Computed values

At the DFT-PBEsol level, RuIr3Co4 in C2/m (spins parallel) shows a unit-cell parameter a of 16.59 Å, a b-axis lattice constant of 2.620 Å, a cell parameter along the c axis of 4.538 Å, a theoretical density of 15.45 g/cm^3 and an average nearest-neighbor distance ⟨d$_{NN}$⟩ of 2.550 Å.
At the DFT (r2SCAN) level, monoclinic SnMgSSe in P2/m, #10 (P = 9 GPa) shows a unit-cell parameter a of 6.681 Å, a b-axis lattice constant of 3.863 Å, a cell parameter along the c axis of 6.672 Å, a theoretical density of 5.193 g/cm^3, an average nearest-neighbor distance ⟨d$_{NN}$⟩ of 2.704 Å and a ⟨d$_{NN}$⟩ (Sn site, 6-fold coordination) of 2.729 Å.
At the DFT-PBEsol level, CoPd5 in P-6m2 (+0.8% biaxial strain in the (0001) plane) shows a unit-cell parameter a of 2.735 Å, a cell parameter along the c axis of 13.11 Å, a theoretical density of 11.56 g/cm^3, an average nearest-neighbor distance ⟨d$_{NN}$⟩ of 2.643 Å, a shortest bond length from Co to its first coordination sphere of 2.551 Å and a distance from cobalt to the furthest atom in its first coordination sphere of 2.735 Å.
At the DFT (r2SCAN) level, orthorhombic Cu$_3$Ni$_2$Co$_2$ in Imm2, #44 (-0.5% uniaxial deformation along [001]) shows a unit-cell parameter a of 2.469 Å, a b-axis lattice constant of 3.657 Å, a cell parameter along the c axis of 17.07 Å, a theoretical density of 9.179 g/cm^3, an average nearest-neighbor distance ⟨d$_{NN}$⟩ of 2.429 Å and a shortest bond length from Cu to its first coordination sphere of 2.414 Å.
According to DFT (r2SCAN), Pt2Cu2Zn in R-3m has a unit-cell parameter a of 2.700 Å, a cell parameter along the c axis of 32.33 Å, a theoretical density of 14.22 g/cm^3 and an average nearest-neighbor distance ⟨d$_{NN}$⟩ of 2.591 Å.
At the DFT (r2SCAN) level, orthorhombic Co$_4$Nb$_3$Ge$_4$ in Immm, #71 shows a unit-cell parameter a of 3.762 Å, a b-axis lattice constant of 6.470 Å, a cell parameter along the c axis of 12.43 Å, a theoretical density of 8.837 g/cm^3 and an average nearest-neighbor distance ⟨d$_{NN}$⟩ of 2.420 Å.
According to hybrid DFT (HSE06), K3NbSe2Te2 in Fmm2 has a unit-cell parameter a of 10.88 Å, a b-axis lattice constant of 12.68 Å, a cell parameter along the c axis of 8.613 Å, a theoretical density of 3.485 g/cm^3 and an average nearest-neighbor distance ⟨d$_{NN}$⟩ of 2.809 Å.
According to DFT (r2SCAN), Ti2HfVN4 in R3m has a unit-cell parameter a of 3.045 Å, a cell parameter along the c axis of 29.41 Å, a theoretical density of 8.040 g/cm^3, an average nearest-neighbor distance ⟨d$_{NN}$⟩ of 2.132 Å, a shortest bond length from V to its first coordination sphere of 2.105 Å and a distance from vanadium to the furthest atom in its first coordination sphere of 2.120 Å.
At the DFT (r2SCAN) level, ScNb2O6 in P21 (-1% uniaxial strain along [100]) shows a unit-cell parameter a of 5.665 Å, a b-axis lattice constant of 4.798 Å, a cell parameter along the c axis of 7.889 Å, a theoretical density of 5.073 g/cm^3, an average nearest-neighbor distance ⟨d$_{NN}$⟩ of 1.987 Å and a shortest bond length from Nb to its first coordination sphere of 1.928 Å.
At the r²SCAN+D3(BJ) level, C3H5AuFN in #11 shows a unit-cell parameter a of 4.216 Å, a b-axis lattice constant of 5.854 Å, a cell parameter along the c axis of 9.222 Å, a theoretical density of 3.964 g/cm^3, an average nearest-neighbor distance ⟨d$_{NN}$⟩ of 1.254 Å and a conventional-cell β of 93.78 deg.
At the DFT-PBEsol level, orthorhombic Co$_2$MnCrZr$_2$ in Cmcm, #63 ((100) plane strained biaxially by -3%) shows a unit-cell parameter a of 5.119 Å, a b-axis lattice constant of 8.229 Å, a cell parameter along the c axis of 7.551 Å, a theoretical density of 8.505 g/cm^3, an average nearest-neighbor distance ⟨d$_{NN}$⟩ of 2.482 Å and a shortest bond length from Cr to its first coordination sphere of 2.315 Å.
According to HSE06+D3, monoclinic C$_2$H$_8$FN$_4$O$_4$P in Cc, #9 (-0.8% uniaxial deformation along [001]) has a unit-cell parameter a of 6.560 Å, a b-axis lattice constant of 6.983 Å, a cell parameter along the c axis of 16.18 Å, a theoretical density of 1.825 g/cm^3, an average nearest-neighbor distance ⟨d$_{NN}$⟩ of 1.151 Å and a shortest bond length from P to its first coordination sphere of 1.482 Å. Measurements on C2H8FN4O4P (Cc) find a = 6.657, b = 6.995, c = 16.288 Å (single crystal, 119.8 K, single-crystal X-ray diffraction, on the paper's own axes).
According to DFT (r2SCAN), triclinic Sn$_4$SiCGe$_4$ in P1, #1 (P = 4 GPa) has a unit-cell parameter a of 5.692 Å, a b-axis lattice constant of 6.872 Å, a cell parameter along the c axis of 6.948 Å, a theoretical density of 5.881 g/cm^3, an average nearest-neighbor distance ⟨d$_{NN}$⟩ of 2.270 Å and a shortest bond length from C to its first coordination sphere of 1.875 Å.
According to hybrid DFT (HSE06), rhombohedral AlLaP$_2$O$_6$ in R$\bar{3}$m, #166 has a unit-cell parameter a of 5.081 Å, a cell parameter along the c axis of 15.42 Å, a theoretical density of 4.679 g/cm^3, an average nearest-neighbor distance ⟨d$_{NN}$⟩ of 1.748 Å, a shortest bond length from Al to its first coordination sphere of 1.907 Å and a distance from aluminum to the furthest atom in its first coordination sphere of 1.907 Å.
At the DFT (r2SCAN) level, Ge10SiC in Cm shows a unit-cell parameter a of 14.39 Å, a b-axis lattice constant of 3.856 Å, a cell parameter along the c axis of 9.250 Å, a theoretical density of 5.162 g/cm^3, an average nearest-neighbor distance ⟨d$_{NN}$⟩ of 2.289 Å and a conventional-cell β of 106.1 deg.
According to DFT (r2SCAN), orthorhombic CoMnB$_2$ in Pmc2$_1$, #26 (P = 6 GPa) has a unit-cell parameter a of 2.962 Å, a b-axis lattice constant of 3.948 Å, a cell parameter along the c axis of 5.366 Å, a theoretical density of 7.170 g/cm^3 and an average nearest-neighbor distance ⟨d$_{NN}$⟩ of 1.947 Å.
According to DFT (r2SCAN), monoclinic SnGe in C2/m, #12 ((001) plane strained biaxially by -0.8%) has a unit-cell parameter a of 14.19 Å, a b-axis lattice constant of 4.299 Å, a cell parameter along the c axis of 7.550 Å, a theoretical density of 5.593 g/cm^3, an average nearest-neighbor distance ⟨d$_{NN}$⟩ of 2.554 Å and a shortest bond length from Sn to its first coordination sphere of 2.643 Å.
At the DFT (r2SCAN) level, rhombohedral Co$_9$TaHf$_2$ in R$\bar{3}$m, #166 ((0001) plane strained biaxially by +0.75%) shows a unit-cell parameter a of 4.714 Å, a cell parameter along the c axis of 23.11 Å, a theoretical density of 11.97 g/cm^3, an average nearest-neighbor distance ⟨d$_{NN}$⟩ of 2.419 Å, a shortest bond length from Ta to its first coordination sphere of 2.722 Å and a distance from tantalum to the furthest atom in its first coordination sphere of 3.165 Å.
According to DFT-PBEsol, tetragonal SnCo$_2$Ni$_5$ in I4/mmm, #139 (P = 5 GPa) has a unit-cell parameter a of 3.552 Å, a cell parameter along the c axis of 14.18 Å, a theoretical density of 9.841 g/cm^3, an average nearest-neighbor distance ⟨d$_{NN}$⟩ of 2.434 Å, a shortest bond length from Sn to its first coordination sphere of 2.512 Å and a distance from tin to the furthest atom in its first coordination sphere of 2.604 Å.
At the DFT (r2SCAN) level, tetragonal BiIn$_6$Ag in P4/mmm, #123 shows a unit-cell parameter a of 4.835 Å, a cell parameter along the c axis of 8.843 Å, a theoretical density of 8.079 g/cm^3 and an average nearest-neighbor distance ⟨d$_{NN}$⟩ of 3.220 Å.
At the DFT (r2SCAN) level, monoclinic CoFe$_5$MnGe in P2/m, #10 ((100) plane strained biaxially by +3%) shows a unit-cell parameter a of 6.997 Å, a b-axis lattice constant of 4.168 Å, a cell parameter along the c axis of 7.301 Å, a theoretical density of 7.755 g/cm^3, an average nearest-neighbor distance ⟨d$_{NN}$⟩ of 2.434 Å and a shortest bond length from Mn to its first coordination sphere of 2.430 Å.
According to hybrid DFT (HSE06), Zn2TiO4 in P4322 (-0.75% biaxial strain in the (001) plane) has a unit-cell parameter a of 5.969 Å, a cell parameter along the c axis of 8.497 Å, a theoretical density of 5.324 g/cm^3, an average nearest-neighbor distance ⟨d$_{NN}$⟩ of 1.948 Å, a shortest bond length from Zn to its first coordination sphere of 1.976 Å and a distance from zinc to the furthest atom in its first coordination sphere of 2.149 Å. As measured, unstrained Zn2TiO4 (P4122) has a = 5.993, c = 8.427 Å (powder). As measured, unstrained Zn2TiO4 (spinel, Fd-3m) has a density of 5.12 g/cm³.
According to DFT (r2SCAN), Ta4Nb3W in P4/mmm has a unit-cell parameter a of 3.280 Å, a cell parameter along the c axis of 13.19 Å, a theoretical density of 13.89 g/cm^3 and an average nearest-neighbor distance ⟨d$_{NN}$⟩ of 2.832 Å.
According to hybrid DFT (HSE06), KIrS2 in P-3m1 has a unit-cell parameter a of 3.672 Å, a cell parameter along the c axis of 6.930 Å, a theoretical density of 6.063 g/cm^3 and an average nearest-neighbor distance ⟨d$_{NN}$⟩ of 2.590 Å.